Calculated properties

DFT (LDA) run on CdSbS₂Br in #12 finished: volume = 23.1 Å³ per atom; vs lab value: volume 24.56 Å³/atom (293 K, diffraction)
DFT-PBEsol run on CaPdBi in #216 finished: bulk modulus = 65 GPa
DFT (LDA) run on TaMoCo₄ in #216 (remark: doubtful: it includes the strain energy of another functional's geometry) finished: formation energy = -0.18 eV per atom
AM05 run on Fr₂BaSrF₆ in #225 (remark: doubtful: it includes the strain energy of another functional's geometry) finished: formation energy = -3.30 eV per atom
DFT-PBEsol run on Ba₂RuZnO₆ in #225 (remark: not the ground state) finished: formation energy = -1.93 eV per atom
PBEsol+DMFT run on NiSiO₃ in #148, ε_[0001] = -2.25%, uniaxial (remark: doubtful: the differences between the cells may be largely numerical noise or rounding) finished: theoretical band gap = 4.68 eV
DFT-HSE06 run on BaSrCa2O2Te2 in P3m1 finished: theoretical smallest direct gap = 2.741 eV
PET-OMAD-S (machine-learned potential) run on Mg₂SrO₃ in #164 finished: bulk modulus = 125 GPa